DFT results

crystal, symmetry, case, lab value, method, remark, result
HfTiNbN3, "I4mm, no. 107", -, -, DFT-PBE, -, calculated band gap 0.0 eV
InGaPSb, "P3m1, no. 156", "(11-20) surface, 8.4 Å film", -, DFT-PBE, -, calculated band gap 1.1 eV
wurtzite aluminium nitride, "P63mc, no. 186", -, "formation enthalpy -318 kJ/mol (298 K, Kubaschewski thermochemical tables)", PBE+D3, doubtful: it includes the strain energy of another functional's geometry, E_f -1.5 eV atom⁻¹
SnSi5C4Ge2, "P3m1, no. 156", -, -, DFT-PBE, -, electronic density of states near the Fermi level (within about 0.4 eV) 0.172 states/eV per atom
Sn3S2Se4, "C2/m, no. 12", "sheet, 2 layers", -, PBE+rVV10L, -, VBM depth below vacuum 6.0 eV
SnC2SiO8, "Imm2, no. 44", -, -, r2SCAN+D3(BJ), doubtful: it includes the strain energy of another functional's geometry, E_f -1.7 eV atom⁻¹
r-boron nitride, "R3m, no. 160", -, "BN (hexagonal (layered), P63/mmc): smallest direct gap 6.42 eV (film, 300 K, photocurrent excitation spectroscopy)", DFT (LDA), -, calculated minimum direct band gap 4.588 eV
Ta2WNb3C3N3, P31m, -, -, DFT-PBEsol, -, electronic density of states near the Fermi level (within about 0.4 eV) 0.353 states/eV per atom